SnGe₂SiO₈ (No. 12), under uniaxial strain of +1% in the [001] direction by MACE-MPA-0 (machine-learned potential) => volume per atom 10.0 A^3/atom
ordered Ta₀.₅Nb₀.₅N (No. 44) by PET-MAD-S 1.6 (machine-learned potential) => enthalpy of formation -1.34 eV/atom
ordered Hg₀.₅Zn₀.₅Te (No. 160), (0001)-plane biaxial strain: +1% by rSCAN => theoretical band gap Eg 0.42 eV
indium(II) telluride (InTe) (No. 58) by WC => volume per atom 29.5 A^3/atom [measured: InTe (Fm-3m): volume 29.22 Å³/atom (diffraction)]
tetragonal diiron arsenide (No. 129), (001)-plane biaxial strain: +0.75% by DFT (PBE) => magnetic moment per atom 1.11 μB per atom
PbSiCSn (No. 25), under uniaxial strain of -1% in the [010] direction by r²SCAN+rVV10 => electronic density of states near the Fermi level (within about 0.2 eV) 0.243 states/eV per atom, mean carrier speed at the Fermi energy 9.564 10⁵ m/s
InAlSb2 (I-42d), +1% biaxial strain in the (001) plane by PET-MAD-S 1.6+D3(BJ) (machine-learned potential) => volume per atom 31.8 A^3/atom
HfSeO, free-standing 2D crystal, under an in-plane biaxial strain of +0.5% by r2SCAN meta-GGA => strain energy Es 0.764 meV/atom, mean in-plane 2D stress (positive = tensile) 0.823 N/m
ZrHfPbBaO₆ (No. 47), (001)-plane biaxial strain: +3% by r²SCAN+rVV10 => theoretical min. direct gap 3.849 eV
Bi₂MnSe₂Te₂ (No. 160), (0001)-plane biaxial strain: +1% by rev-vdW-DF2 => lattice strain perpendicular to the (0001) planes -1.079 %
ordered CdS₀.₅Te₀.₅ (No. 166) by DFT (PBE) => enthalpy of formation -0.34 eV/atom
Mo₃TiN₄ (No. 187), under uniaxial strain of +1.6% in the [11-20] direction, other dimensions fixed by MACE-MPA-0 (machine-learned potential) => strain energy Es 4.522 meV/atom, stress along the uniaxial loading direction (positive for tension) 8.973 GPa
ordered SnS₀.₅Se₀.₅ (No. 166) by TASK (remark: doubtful: the gap is so narrow that the bands may be crossed or inverted) => theoretical band gap Eg 0.04 eV
molybdenum(IV) telluride (MoTe₂), free-standing 2D crystal by DFT (PBEsol) => lowest zone-center optical phonon frequency (negative if imaginary) 118.0 cm-1
elemental manganese (Mn) (No. 225) by r2SCAN meta-GGA => volume per atom 10.4 A^3/atom [measured: Mn (I-43m): volume 12.21 Å³/atom (298 K, diffraction)]
spinel CdY2Se4 (Fd-3m) by DFT (PBE) => volume per atom 29.4 A^3/atom
NbTaY₂O₈ (No. 5) by DFT (PBEsol) => theoretical min. direct gap 3.844 eV
FeCuCl₄, free-standing 2D crystal, under an in-plane biaxial strain of +1% by WC => magnetic moment per atom 0.83 μB per atom
AuSbSe2 (P3m1) by PET-OMAD-S (machine-learned potential) => volume per atom 28.9 A^3/atom
3C-carborundum (No. 216), under uniaxial strain of +1% in the [001] direction by GFN1-xTB (tight binding) (remark: without LO-TO splitting) => highest phonon wavenumber at q = 0 (without LO–TO splitting) 684 cm-1 [measured: unstrained SiC (3C (zinc blende), F-43m): highest zone-centre phonon 797.5 cm⁻¹ (292 K, FTIR reflectance)]
KYHg2Cl8 (Cm) by DFT (PBE) (remark: doubtful) => directional harmonic mean hole mass ⟨1/mh*⟩⁻¹ 5.714 m_e
tantalum(IV) telluride (TaTe₂), free-standing 2D crystal by DFT (PBE) => electronic density of states near the Fermi level (within about 0.2 eV) 0.974 states/eV per atom
TiZrBa₂O₆ (No. 99), under uniaxial strain of +2% in the [100] direction by DFT-LDA (remark: without LO-TO splitting) => highest phonon wavenumber at q = 0 (without LO–TO splitting) 753 cm-1
ordered Ge₀.₅Si₀.₅O₂ (No. 113) by DFT (PBE) => volume per atom 9.0 A^3/atom
KNa4CrO4 (Pmn21) by PBE+U => maximum atom-resolved spin moment 2.850 μ_B
tetragonal perovskite monostrontium ruthenate (No. 140), under uniaxial strain of +2% in the [110] direction by CHGNet 0.3.0 (machine-learned potential) => volume per atom 12.7 A^3/atom [measured: unstrained SrRuO3 (Pnma): volume 12.08 Å³/atom (diffraction)]
InTi₃ (No. 221) by DFT (PBEsol) (remark: without LO-TO splitting) => highest phonon wavenumber at q = 0 (without LO–TO splitting) 247 cm-1
VInTe₂Se₂ (No. 187) by PBE+D3(BJ) => electronic density of states near the Fermi level (within about 0.2 eV) 0.650 states/eV per atom, near-EF spin polarization -13.10 %, maximum atom-resolved spin moment 1.120 μ_B
2H-WTe2 (P63/mmc) by r²SCAN+rVV10 => compression modulus 41 GPa
TaCrS₄ (No. 187), pressurized to 0.5 GPa by SCAN => theoretical band gap Eg 0.00 eV
MoWCr₂N₄ (No. 156), P3m1 ordering, 4% unlike pairs by MACE-MPA-0 (machine-learned potential) => total energy with respect to the P3m1 configuration with 9% unlike-atom pairs 6.255 meV/atom
cubic rubidium triiodoplumbate by SCAN => average electron effective mass 0.17 m_e